First-principles data

CrAlSe3 [Cmc21, No. 36]; r2SCAN+rVV10; cell length a 3.772 Å; b lattice parameter 19.37 Å; unit cell dimension c 6.139 Å
C14 Laves phase TaCo2, gallium substituting for cobalt (site 2 of 2), 4.17% Ga; r2SCAN; cell length a 4.787 Å; unit cell dimension c 7.827 Å; mean dopant–neighbour distance over the 6 closest atoms 2.435 Å; change in cell volume per atom 1.021 %
In7Te10 [R32, No. 155], iron substituting for tellurium (site 5 of 5), 1 in 20; HSE06; cell length a 14.90 Å; unit cell dimension c 18.90 Å; mean dopant–neighbour distance over the 3 closest atoms 2.821 Å; change in cell volume per atom -6.103 %
Hf3Co2NiSi3 [P3m1, No. 156]; r2SCAN; cell length a 3.936 Å; unit cell dimension c 10.82 Å; calculated density 9.107 g/cm³; mean nearest-neighbor separation 2.435 Å; minimum atomic pair distance r_min 2.388 Å
SrYCuSeTe2 [Cmcm, No. 63]; r2SCAN; cell length a 4.283 Å; b lattice parameter 14.39 Å; unit cell dimension c 10.81 Å
CsLiTlBi [R3m, No. 160]; HSE06; cell length a 4.922 Å; unit cell dimension c 21.80 Å; calculated density 6.028 g/cm³; mean nearest-neighbor separation 3.215 Å; minimum atomic pair distance r_min 2.846 Å
SrHf2N3 [C2/m, No. 12], phosphorus substituting for nitrogen (4-fold site), 1 in 15; r2SCAN; cell length a 5.780 Å; b lattice parameter 11.16 Å; unit cell dimension c 3.621 Å; mean dopant–neighbour distance over the 4 closest atoms 2.438 Å; change in cell volume per atom 3.801 %
In2Al5As6Sb [Cm, No. 8], lead substituting for aluminum (site 1 of 5), 1 in 10; r2SCAN; cell length a 18.30 Å; b lattice parameter 4.199 Å; unit cell dimension c 10.18 Å; mean dopant–neighbour distance over the 4 closest atoms 2.792 Å; change in cell volume per atom 3.061 %
Na3NbS2Se2 [Fmm2, No. 42]; PBEsol; cell length a 9.444 Å; b lattice parameter 10.90 Å; unit cell dimension c 7.383 Å
Cu2MnZrS4 [Fmm2, No. 42]; PBEsol; cell length a 7.629 Å; b lattice parameter 7.645 Å; unit cell dimension c 10.65 Å
TeI4 [P-1], Cl substituting for I (1-fold site), 1 in 24; rVV10; cell length a 7.119 Å; b lattice parameter 7.245 Å; unit cell dimension c 8.432 Å; average distance from the dopant site to its nearest neighbor 2.479 Å; change in cell volume per atom -0.788 %
Ni4CuSn [C2/m, No. 12]; r2SCAN; cell length a 8.100 Å; b lattice parameter 3.601 Å; unit cell dimension c 5.236 Å; calculated density 9.557 g/cm³; mean nearest-neighbor separation 2.501 Å; angle between the a and c axes of the conventional cell 108.4 degrees
TiSnTe4 [I-4, No. 82]; HSE06; cell length a 6.336 Å; unit cell dimension c 11.35 Å
H6AlO4I [C2/c, No. 15], gallium substituting for aluminum, 1 in 4; r2SCAN; cell length a 9.602 Å; unit cell dimension c 5.245 Å; mean dopant–neighbour distance over the 6 closest atoms 1.968 Å; change in cell volume per atom 1.321 %
ordered Al0.25In0.75As [P-43m, No. 215]; r2SCAN; cell length a 5.994 Å
Ba2H3I [P-3m1, No. 164]; HSE06; cell length a 4.499 Å; unit cell dimension c 8.091 Å; calculated density 4.738 g/cm³; mean nearest-neighbor separation 2.827 Å; minimum atomic pair distance r_min 2.618 Å; vs lab value: a = 4.519 Å (single crystal, single-crystal X-ray diffraction)
silicon [C2/m, No. 12], substitutional aluminum (site 1 of 4), 2.08% Al; r2SCAN; cell length a 13.87 Å; b lattice parameter 3.848 Å; unit cell dimension c 6.358 Å; mean dopant–neighbour distance over the 4 closest atoms 2.437 Å; change in cell volume per atom 0.480 %
Mg2CoSn [P63/mmc, No. 194], indium substituting for tin, 1 in 8; r2SCAN; cell length a 4.407 Å; unit cell dimension c 8.607 Å; mean dopant–neighbour distance over the 3 closest atoms 2.586 Å; change in cell volume per atom 0.188 %
Nb2WTiSi4 [Pmm2]; r2SCAN; cell length a 3.241 Å; b lattice parameter 7.829 Å; unit cell dimension c 4.843 Å
Zr4RhCo [I422, No. 97]; r2SCAN; cell length a 6.406 Å; unit cell dimension c 5.606 Å
YVO4 [I41/amd], Se substituting for V, 1 in 6; r2SCAN; cell length a 7.136 Å; unit cell dimension c 6.318 Å; mean dopant–neighbour distance over the 4 closest atoms 1.772 Å; change in cell volume per atom 0.744 %
Cd3S2Se [Pmn21], Al substituting for Cd (next to 4 S), 1 in 12; r2SCAN; cell length a 4.220 Å; b lattice parameter 12.65 Å; unit cell dimension c 5.908 Å; mean dopant–neighbour distance over the 4 closest atoms 2.307 Å; change in cell volume per atom -0.731 %
Ge2Si7C [Imm2, No. 44]; r2SCAN; cell length a 3.716 Å; b lattice parameter 3.754 Å; unit cell dimension c 26.51 Å
Sr2MgRh4As3 [C222, No. 21], ruthenium substituting for rhodium (site 2 of 3), 1 in 12; r2SCAN; cell length a 5.942 Å; b lattice parameter 5.943 Å; unit cell dimension c 10.60 Å; mean dopant–neighbour distance over the 4 closest atoms 2.473 Å; change in cell volume per atom -0.032 %
TiSnTaSe6 [P3m1], Al substituting for Sn, 1 in 4; r2SCAN+D3(BJ); cell length a 3.595 Å; unit cell dimension c 18.47 Å; mean dopant–neighbour distance over the 6 closest atoms 2.543 Å; change in cell volume per atom -1.809 %
In2AlF5 [C2/c, No. 15], thallium substituting for indium, 1 in 8; rVV10 (remark: doubtful: the cells may differ in a second way, such as a distortion that only some of them made, so their differences needn't come from the stated change); cell length a 12.28 Å; b lattice parameter 5.739 Å; unit cell dimension c 7.282 Å; mean dopant–neighbour distance over the 5 closest atoms 2.783 Å; change in cell volume per atom -0.105 %
indium(III) telluride [Cm, No. 8], antimony substituting for tellurium (3-fold site), 1 in 21; PBEsol; cell length a 7.512 Å; b lattice parameter 13.09 Å; unit cell dimension c 4.317 Å; mean dopant–neighbour distance over the 3 closest atoms 2.804 Å; change in cell volume per atom -0.710 %
CaNi2Zn3 [P6/mmm, No. 191], copper substituting for nickel, 1 in 12; r2SCAN; cell length a 8.937 Å; unit cell dimension c 4.024 Å; mean dopant–neighbour distance over the 6 closest atoms 2.490 Å; change in cell volume per atom 0.472 %
NbS3-I [P-1], Bi substituting for Nb (site 1 of 2), 1 in 8; r2SCAN+rVV10; cell length a 5.032 Å; b lattice parameter 6.960 Å; unit cell dimension c 9.159 Å; mean dopant–neighbour distance over the 8 closest atoms 2.797 Å; change in cell volume per atom 3.490 %
Sr3Pd7In2 [R-3m, No. 166], sodium substituting for strontium (20-fold site), 1 in 12; r2SCAN; cell length a 5.727 Å; unit cell dimension c 26.11 Å; mean dopant–neighbour distance over the 20 closest atoms 3.485 Å; change in cell volume per atom -0.639 %
Mg3CdO4 [Pmn21], Na substituting for Mg (site 2 of 2), 1 in 12; r2SCAN; cell length a 6.800 Å; b lattice parameter 5.858 Å; unit cell dimension c 5.235 Å; mean dopant–neighbour distance over the 4 closest atoms 2.241 Å; change in cell volume per atom 1.794 %
majindeite (Mg2Mo3O8), silicon substituting for magnesium (4-fold site), 1 in 4; r2SCAN (remark: doubtful: this method may have relaxed the cell to another structure than the given one); cell length a 5.686 Å; unit cell dimension c 10.34 Å; mean dopant–neighbour distance over the 4 closest atoms 1.648 Å; change in cell volume per atom -2.406 %